Calculated properties

compound, space group, system, functional, remark, result, experiment
ordered PbS0.5Se0.5, #166, -, HISS+SOC, -, calculated smallest direct gap 0.240 eV, "PbS0.5Se0.5 (alloy, Fm-3m): band gap = 0.33 eV (300 K)"
ZrS2Br2, #12, +1% (001) biaxial strain, BEEF-vdW, -, calculated smallest direct gap 1.544 eV, -
NaLaSe2, R-3m, -, DSH, -, calculated smallest direct gap 4.020 eV, -
LiLuS2, #166, -, HSE, -, calculated smallest direct gap 4.174 eV; hole mass (harmonic mean over directions) 0.807 m_e, -
CdZn5S4Se2, P3m1, at 0.5 GPa, DD-RSH-CAM, -, calculated smallest direct gap 3.139 eV, -
ordered Ga0.75Al0.25P0.25As0.75, #38, -, GGA-PBEsol, -, calculated smallest direct gap 0.871 eV, -
Fr4BiAsSb4, Fmm2, -, GGA-PBEsol, -, calculated smallest direct gap 0.273 eV, -
Cu2ZnCl4, #111, at the lattice parameters of Cu2ZnBr4, DD-RSH-CAM, -, calculated smallest direct gap 5.534 eV, -
Pd3PtAg2S6, #164, -, WC, -, calculated smallest direct gap 0.571 eV, -
Ba2GeO4, #139, under uniaxial strain of +2% in the [001] direction, HSE, -, "calculated smallest direct gap 4.496 eV; energy relative to the unstrained cell 2.005 meV/atom; uniaxial stress, positive in tension 2.065 GPa", -
SiS, #36, -, rev-vdW-DF2, doubtful: the gap is so narrow that the bands may be crossed or inverted, calculated smallest direct gap 0.161 eV, -
wurtzite BP, #186, under uniaxial strain of +1.6% in the [11-20] direction, r²SCAN, -, calculated smallest direct gap 2.731 eV, "BP (F-43m): smallest direct gap = 4.25 eV (film, photo- and electroreflectance)"